Calculated properties

[PBEsol+DMFT] Rb2Li2RhO4 (C2/m), on the lattice of K2Li2RhO4: largest lasting moment of a d shell in the paramagnet = 0.717 μB, largest instantaneous moment of a d shell = 1.404 μB
[DFT-r2SCAN] ordered Nb0.75Ta0.25Mo (P4/mmm): bulk modulus = 228 GPa
[DFT-PBEsol] Fe2B (I4/mcm), +1.2% biaxial strain in the (001) plane: magnetic moment = 1.13 μB per atom; vs expt.: unstrained Fe2B (I4/mcm): saturation moment per atom = 1.27 μB (extrapolated to 0 K)
[DFT-HSE06] NiVO4 (P2/c), -0.75% uniaxial strain along [010]: largest spin moment on one atom = 0.936 μB
[DFT-r2SCAN] Y3IrCuNiAl3 (P-62m): theoretical band gap = 0.00 eV
[PET-OMat-S (machine-learned potential)] RuPt4NiGe4 (Amm2): bulk modulus = 160 GPa
[DFT-PBEsol] In3TiSn2N2 (P3m1) (remark: without LO-TO splitting): highest zone-center phonon = 556 cm⁻¹
[MACE-MPA-0 (machine-learned potential)] Sc2PbSb (Cmcm): lowest optical phonon at the zone centre (negative if imaginary) = 26.93 cm⁻¹
[DFT-r2SCAN] Ta4FeCu3 (P4/mmm): volume = 14.6 Å³ per atom
[PET-OMat-S (machine-learned potential)] Y2ErZn6Al6 (Fmmm): volume = 18.5 Å³ per atom
[SCAN+rVV10] MnTe2 (R-3m): formation energy = -0.37 eV per atom; vs expt.: MnTe2 (Pa-3): formation enthalpy = -124.7 kJ/mol (powder, 298 K, EMF with liquid electrolyte)
[PET-OMat-S+D3(BJ) (machine-learned potential)] C6H6N2O2Te (P-1), at 1.5 GPa: volume = 10.2 Å³ per atom
[DFT-r2SCAN] alpha-SrSiO3, -1.5% biaxial strain in the (010) plane: lattice constant a = 12.17 Å, lattice constant b = 7.264 Å, lattice constant c = 10.75 Å, density = 3.692 g/cm³, mean distance to the nearest neighbour = 1.777 Å, shortest distance from Si to its first shell of neighbours = 1.590 Å; vs expt.: SrSiO3 (C2/c): a = 12.305, b = 7.129, c = 10.861 Å (single crystal, single-crystal diffraction, on the paper's own axes); unstrained SrSiO3 (monoclinic, C2/c): density = 3.65 g/cm³
[MS-B86bl] B2 MgY: formation energy = -0.12 eV per atom; vs expt.: formation enthalpy = -0.1306 eV/atom (powder)
[DFT-HSE06] ordered Sc0.125Al0.75Ga0.125N (P3m1), +2.4% uniaxial strain along [0001]: theoretical band gap = 3.72 eV
[MACE-MPA-0 (machine-learned potential)] Y2ScGaN4 (Fmmm): transverse speed of sound in a polycrystal = 3.972 km/s, elastic Debye temperature = 563.5 K